HSE06 run on Pt2Te [P6_3/mmc, #194] finished: enthalpy of formation = -0.31 eV atom⁻¹
HSE06 run on Sn3HgPb2S6 [C2/m, #12] (remark: doubtful: it includes the strain energy of another functional's geometry) finished: enthalpy of formation = -0.35 eV atom⁻¹
PBEsol run on RuNiCo8Ir2 [C2, #5] finished: enthalpy of formation = 0.06 eV atom⁻¹
PET-OMat-S (machine-learned potential) run on Cd6MgS7 [R3m, #160] finished: enthalpy of formation = -0.76 eV atom⁻¹
PBEsol run on MoSi2 [P4/mmm] finished: enthalpy of formation = -0.15 eV atom⁻¹; vs expt.: MoSi2 (I4/mmm): formation enthalpy -137.1 kJ/mol (298 K, combustion calorimetry)
r2SCAN run on AlGa2B2As5 [R3m, #160], R3m chemical order, 30% hetero-pairs finished: enthalpy of formation = -0.15 eV atom⁻¹
SevenNet-0 (machine-learned potential) run on Ag9Pd [P4/m] finished: enthalpy of formation = -0.02 eV atom⁻¹
LDA run on SnSi5Ge6 [P3m1] (remark: doubtful: it includes the strain energy of another functional's geometry) finished: enthalpy of formation = 0.07 eV atom⁻¹